Simulation summary

When Nb2Pt3 (I4/mmm, no. 139) is calculated with PET-OMat-S (machine-learned potential), the lowest zone-centre optic mode frequency (negative when imaginary) is 23.16 1/cm.
We ran DFT-PBEsol on BaAu2InS4 (I222, no. 23) (remark: without LO-TO splitting) and found that its highest optical phonon frequency at Γ is 319 1/cm.
When Mg2CdZnS4 (R3m) is calculated with DFT-PBEsol, the lowest zone-centre optic mode frequency (negative when imaginary) is 68.79 1/cm.
We ran DFT-r2SCAN on Ti3CN2 (Immm, no. 71) and found that its lattice parameter a is 3.013 angstrom, its length of lattice vector b is 4.255 angstrom, its c-axis length is 9.065 angstrom, its calculated density is 5.248 g cm⁻³ and its average nearest-neighbour interatomic distance is 2.121 angstrom.
We ran r2SCANh on skippenite (Bi2Se2Te) (at a pressure of 1.5 GPa) and found that its calculated minimum direct band gap is 1.262 eV. When Bi2Se2Te (alloy, R-3m) at ambient pressure is measured, the band gap is 0.25 eV (ARPES at 10-80 K).
We ran DFT-PBEsol on BaPd2Sn (R-3m, no. 166) and found that its ΔEf is -0.69 eV atom⁻¹.
We ran TASK on ScGaAlN3 (Imm2) and found that its electron effective mass m* is 0.53 m₀.
We ran DFT-HSE06 on BaSrFe2C6 (Fm-3m) (on the lattice of BaSrFe2O6) (remark: doubtful) and found that its lowest zone-centre optic mode frequency (negative when imaginary) is -46.49 1/cm.
When aluminium monotelluride (I4/mcm, no. 140) is calculated with DFT (LDA), the highest zone-center phonon frequency of the computed cell is 336.1 1/cm.
We ran HSE03 on chalcopyrite cadmium germanium diarsenide and found that its calculated E_gap is 0.27 eV. When it is measured, the band gap is 0.53 eV (0 K).
When LaTi3 (P-6m2, no. 187) is calculated with HSEsol, the cell volume per atom is 20.1 Å3/atom.
When Sr2NiAuN (P4/mmm, no. 123) is calculated with DFT-HSE06, the density of states within about 0.2 eV of the Fermi energy is 0.351 states/eV per atom.
We ran DFT-HSE06 on cadmium monoxide (I4/m, no. 87) (+3.6% strain along the [100] axis, no transverse cell relaxation) and found that its average nearest-neighbour interatomic distance is 2.156 angstrom, its minimum first-shell distance around Cd is 2.148 angstrom and its d_max from Cd to its first coordination shell is 2.273 angstrom.
When BAl4As4Sb (I-4m2, no. 119) is calculated with DFT-r2SCAN, the cell volume per atom is 22.2 Å3/atom.
We ran SCAN on CaCo2As2 (P-3m1, no. 164) and found that its density of states within about 0.2 eV of the Fermi energy is 0.782 states/eV per atom.
When Ti2Ni (I4/mmm, no. 139) is calculated with EAM (force field), the lowest zone-centre optic mode frequency (negative when imaginary) is 212.0 1/cm.